First-principles data

Ga₄PAsSb₂ (Cm) ((001) plane strained biaxially by +0.8%) was studied in PW91, where its energy relative to the unstrained cell equals 0.988 meV/atom and its mean in-plane stress, positive in tension equals 0.843 GPa.
W₂CO (Cc) was studied in r²SCAN, where its energy of formation equals -0.32 eV/atom.
Within LDA, InBPAs (P3m1) is found to have a density of states within about 0.2 eV of the Fermi level of 0.080 states/eV per atom.
GaAlSe₃ (C2/m) was studied in HSE06@PBE, where its calculated smallest direct gap equals 0.856 eV.
Within GGA-PBE, Li₂SnF₆ (P3̄1m) is found to have a calculated band gap of 5.28 eV.
Within WC, rock-salt SrS (Fm-3m) (+2% uniaxial strain along [001]) is found to have a hole mass (harmonic mean over directions) of 0.498 m_e, an energy relative to the unstrained cell of 3.898 meV/atom and a uniaxial stress, positive in tension of 2.231 GPa.
Within GGA-PBE, GePbCSn (P4̄m2) ((001) plane strained biaxially by -2.4%) (remark: doubtful) is found to have a density of states within about 0.2 eV of the Fermi level of 0.220 states/eV per atom and an energy relative to the unstrained cell of 6.914 meV/atom.
delta-TiN was studied in GGA-PBE (remark: without LO-TO splitting), where its top optical phonon equals 505 cm-1.
AgCuIn₄ (I422) (uniaxial strain ε = +3% along [001]) was studied in r²SCAN, where its lattice constant a equals 6.756 Å, its lattice constant c equals 5.542 Å, its density equals 8.280 g/cm³, its mean distance to the nearest neighbour equals 2.854 Å, its shortest distance from Cu to its first shell of neighbours equals 2.771 Å and its longest distance from Cu to its first shell of neighbours equals 2.895 Å.
MoSn₂ (P6₂22) was studied in GGA-PBE (remark: doubtful: it includes the strain energy of another functional's geometry), where its energy of formation equals 0.29 eV/atom.
Within GGA-PBEsol, LiAg₂Al (Fm3̄m) is found to have a volume of 15.2 Å³/atom. In experiments on LiAg2Al (Fm-3m), the volume is 15.74 Å³/atom (diffraction).
Within PET-OMat-S (machine-learned potential), CuAu-ordered InGaSb₂ (P4̄m2) (uniaxial strain ε = -1% along [110]) is found to have a volume of 33.1 Å³/atom.
WMo₃S₆Se₂ (P6̄m2) was studied in PET-OMat-S+D3(BJ) (machine-learned potential), where its lowest optical phonon at the zone centre (negative if imaginary) equals 17.71 cm⁻¹.
Within AM05, baddeleyite (ZrO₂) (biaxially strained by +2.25% in the (001) plane, cell otherwise fixed) is found to have a calculated band gap of 3.59 eV. Experimentally, unstrained ZrO2 (P21/c) has a band gap of 5.5 eV.
Within GGA-PBE, a freestanding sheet of BiSbS₃ is found to have an electron affinity of 4.91 eV.
Ge₅HfN₈ (I4̄) was studied in PET-OMat-S (machine-learned potential), where its volume equals 12.4 Å³/atom.